Computed values

BaCa2O4Zn in Cmmm
functional: LDA
max. Γ phonon freq. (computed cell): 498.8 1/cm

Cu2MgSeSnTe3 in Cm
functional: PBEsol
E_f: -0.31 eV/atom

half-Heusler BiFeNb
functional: PBEsol
c44: 43.81 GPa
isotropic Poisson ratio (VRH): 0.332
vL (polycrystal): 4.741 km/s
polycrystalline transverse sound velocity: 2.380 km/s
Debye temperature (elastic): 302.9 K

AgAuRb2Te2 in C2/m
functional: r2SCAN
E_f: -0.76 eV/atom

Al3Cu2Ta3 in P3m1
functional: r2SCAN
remark: doubtful
resistivity ρ at 300 K: 94.7 uOhm cm

Ge2Sb2TiZr in P4mm
functional: HSE06
calculated Eg: 0.00 eV

MoN in P63/mmc, -2.4% biaxial strain in the (11-20) plane
functional: PBEsol
mean atomic volume: 9.5 Å^3/atom
observed: unstrained MoN (P63mc): volume 10.01 Å³/atom (diffraction)

Al5CoLa in P4/mmm, under an applied pressure of 6 GPa
functional: AM05
density of states N(E) averaged over approximately EF ± 0.2 eV: 0.264 states/eV per atom